Computed values

* C5H3BrN2Te2 in P1, #1, at 4 GPa: optB88-vdW theoretical band gap 1.11 eV
* Ga3Ca3Si2SbO14 in P321, #150, +3% biaxial strain in the (0001) plane: HSE06 hybrid DFT theoretical band gap 5.16 eV
* BiNa5O5 in C2/m, #12: DD-r2SCANH theoretical band gap 3.42 eV
* MoW3Se4Te4 in Cm, #8, +1% uniaxial strain along [100]: optB88-vdW theoretical band gap 0.91 eV
* ε-SnCu3 in Pmmn, #59, +1.5% shear strain between [010] and [100]: GGA-PBEsol theoretical band gap 0.00 eV; vs experiment: unstrained SnCu3 (Cmcm): band gap 0 eV (metallic, no gap)
* columbite-type Nb2CaO6: HSE06 hybrid DFT theoretical band gap 5.33 eV
* Pt6Ti2HfMg3 in Cmmm, #65: optB86b-vdW theoretical band gap 0.00 eV
* AgYSe2 in C2/m, #12, -3% biaxial strain in the (100) plane: TPSSh theoretical band gap 2.11 eV
* AlGa3N4 in P3m1, #156, -0.8% uniaxial strain along [0001]: GGA-PBEsol theoretical band gap 2.33 eV; vs experiment: Al0.25Ga0.75N (alloy): optical gap 4.2 eV (film, nanostructure, 10 K, approximate absorption edge, waveguide layer in GaN quantum dot heterostructure, photoluminescence excitation)
* C20H12I2N4O4 in Cc, #9: r2SCAN+D3(BJ) theoretical band gap 1.30 eV
* CrCs2F2I4 in I4/mmm, #139: r2SCAN meta-GGA theoretical band gap 0.00 eV
* AgInTe2 in I-42d, at 2 GPa: HSE12 theoretical band gap 1.36 eV; vs experiment: AgInTe2 (I-42d) at ambient pressure: band gap 0.96 eV